Calculations on Li6Ca2PbO6 [R-3, rhombohedral] with r2SCAN meta-GGA yield a volume of 11 Å³/atom. With r2SCAN meta-GGA, we obtain for Hf19C12Te5 [P2/m] a volume of 16 Å³/atom. With r2SCAN+rVV10, we obtain for Sr2Ta2O7 [Cmcm] a volume of 14 Å³/atom. Experiment gives Sr2Ta2O7 (Cmc21) a volume of 13.84 Å³/atom (diffraction). Calculations on Bi(SeO3)Cl [Pnma, orthorhombic] with r2SCAN+rVV10 yield a volume of 17 Å³/atom. In experiments on Bi(SeO3)Cl (Pna21), the volume is 18.27 Å³/atom (diffraction). Calculations on Dy12TiSi11O41 [Cm, monoclinic] with r2SCAN meta-GGA yield a volume of 13 Å³/atom. With r2SCAN meta-GGA, we obtain for TaB [I41/amd] a volume of 11 Å³/atom. As measured, TaB (Cmcm) has a volume of 11.21 Å³/atom (diffraction). Calculations on CaMgTeSe [P21/m] with r2SCAN+rVV10 yield a volume of 26 Å³/atom. Calculations on Ca2C [P42/mnm, tetragonal] with r2SCAN meta-GGA yield a volume of 24 Å³/atom.